DFT results

* Al₄GaP₃As₂(112̄0) (space group R3m), 7.9 Å thick layer: WC (remark: doubtful: it includes the strain energy of another functional's geometry) surface energy γ 0.89 J/m^2
* TaFeO₄ (space group Cmcm): r²SCAN V/N 13.0 Å^3/atom
* TiNbSi4 (space group F222), Zr substituting for Ti, 25% Zr: GGA-PBEsol density of states within about 0.4 eV of the Fermi energy 0.286 states/eV per atom
* Pb₂SSe(112̄0) (space group R3̄m), 6.4 Å thick layer: GGA-PBEsol theoretical band gap 0.00 eV [observed: bulk PbS0.5Se0.5 (alloy, Fm-3m): band gap 0.33 eV (300 K)]
* SnInAg₅Sb (space group Pmm2), neutral tin-on-indium antisite (Sn(In)), 32 atoms per supercell, pure elements as reference: GGA-PBEsol formation enthalpy 0.22 eV
* PdIr (space group P4/mmm): GGA-PBEsol V/N 14.2 Å^3/atom
* LiGd(110) (space group Pm3̄m), 5.2 Å thick layer: GGA-PBE (remark: doubtful) density of states within about 0.2 eV of the Fermi energy 1.739 states/eV per atom, spin polarization near the Fermi level -27.45 %
* NbTa₃S₈ (space group Pmm2), selenium substitutional on sulfur (Se(S)) (site 1 of 4), 1 out of 16: optB88-vdW (remark: doubtful) density of states within about 0.4 eV of the Fermi energy 0.627 states/eV per atom
* ZnMg₅Hg₂S₄Se₄ (space group Imm2): GGA-PBEsol electron band mass 0.14 m0
* Y2TaNbO7N (space group P1), middle pair: PBE0 (remark: doubtful) theoretical largest E_g near the Fermi energy 2.620 eV
* rutile RuO₂, neutral oxygen vacancy (V(O)), supercell of 24 atoms, under ruthenium-rich conditions: GGA-PBE formation enthalpy 2.02 eV
* TlLuPI (space group R3m), 2D slab, 2 layers thick: rev-vdW-DF2 (remark: doubtful) CBM depth below vacuum 4.08 eV
* Fe₂SSe (space group P4/nmm), antimony substitutional on selenium (Sb(Se)), 12.5% Sb-doped, under +1.5% (001) epitaxial strain: GGA-PBE (remark: doubtful) density of states within about 0.4 eV of the Fermi energy 0.745 states/eV per atom
* 1T-NbS₂, 2D slab, 3 layers thick: optB88-vdW work function Φ 5.63 eV
* silver subfluoride (Ag₂F): GGA-PBEsol V/N 14.4 Å^3/atom [observed: volume 14.56 Å³/atom (diffraction)]
* VScSr₂O₆ (space group I4/m): LDA (remark: doubtful: it includes the strain energy of another functional's geometry) enthalpy of formation -3.53 eV atom⁻¹